When LaAuO2 (space group R-3m) (temperature: 300) is calculated with Boltzmann equation in PET-MAD (on a structure that the potential relaxed and DFT didn't), the mean LTC at 300 K (phonon Boltzmann equation, machine-learned force field) is 9.80 W m-1 K-1, the maximum directional lattice thermal conductivity κ_lat at T = 300 K (BTE with MLIP force constants) is 11.40 W m-1 K-1, the LTC in the most thermally resistive direction at 300 K from the phonon Boltzmann equation with MLIP force constants is 9.10 W m-1 K-1, the max/min LTC anisotropy at 300 K (MLIP-BTE) is 1.25, the directionally averaged lattice thermal conductivity κ_L of the isotopically pure crystal at 300 K from the phonon BTE with an ML potential is 9.80 W m-1 K-1 and the mean frequency-normalised phonon linewidth at 300 K from MLIP-based Boltzmann transport is 2.5 %. We ran HSE06 on Au2K6SiO4 (space group F-43m) and found that its calculated E_g is 2.62 eV. As measured, LaTe3 (Cmcm) has a density of 6.88 g/cm³ (orthorhombic (pseudotetragonal)). When LaTe3 (space group Cmcm) is calculated with r²SCAN+rVV10, the mass density is 6.70 g cm⁻³, the ΔE vs. competing phases is -12 meV atom⁻¹, the cohesive energy is 4.19 eV atom⁻¹ and the DOS at E_F is 0.20 per eV per atom. In the lab, TlAuCl4 (C2/c) shows a volume of 28.26 Å³/atom (diffraction). When TlAuCl4 (thallium tetrachloroaurate) (space group C2/c) is calculated with optB86b-vdW, the volume is 27.5 Å^3/atom. When ZnCu3RhSc (space group R3m) is calculated with linear response in PBEsol, the total EPC strength is 0.42. Experimentally, AuCsBr3 (I4/mmm) has a band gap of 1.6 eV (optical measurement). We ran HSE06 on tetragonal AuCsBr3 perovskite and found that its calculated E_g is 0.74 eV. When NaAu (sodium auride) (space group P63/mmc) is calculated with r2SCAN, the calculated E_g is 0.00 eV. When Pd2CuZn (space group I-4m2) is calculated with r2SCAN, the volume is 13.7 Å^3/atom.